Calculations on an O-site vacancy in Ga5Lu3O12 garnet with r²SCAN with HSE06 band edges (remark: further charges may be stable) yield a ZPL (h⁺ capture at q = +1) of 2.70 eV, a relaxation energy for hole capture in charge state +1 of 1.31 eV, an average phonon energy for hole capture in charge state +1 of 42 meV, a lower bound on the HR factor for hole capture at charge +1 of 31.0, a classical barrier height Eb for nonradiative h⁺ capture at q = +1 of 0.37 eV and a luminescence band maximum for radiative capture of a hole by the defect with charge +1 of 1.39 eV.
With HSE06, we obtain for a (1 1 0) slab of SnCaO3 [Imma, orthorhombic] (terminated by a half layer of CaO over O, from the bulk band edges) an ionisation energy of 7.48 eV. As measured, SnCaO3 (Pnma) has an ionisation energy of 8.207 eV (film, 17 nm, in situ UPS).
With r²SCAN with HSE06 band edges, we obtain for an As-site vacancy in ordered ZnSiAs1.5P0.5 [C2, monoclinic] (Wyckoff position 4c at (0.25, 0.76, 0.26)) a N_unpaired (q = +1) of 0.00, a N_unpaired (q = 0) of 1, a N_unpaired (q = -1) of 0.00 and a N_unpaired (q = -2) of 1.
Calculations on Mg on Li's site in K2LiGaF6 [Fm-3m] (in the growth that favours it most) with r²SCAN with HSE06 band edges yield a formation energy in the +1 charge state with the Fermi level at the valence band maximum of -5.54 eV and a formation energy in the -1 charge state with the Fermi level at the valence band maximum of 9.80 eV.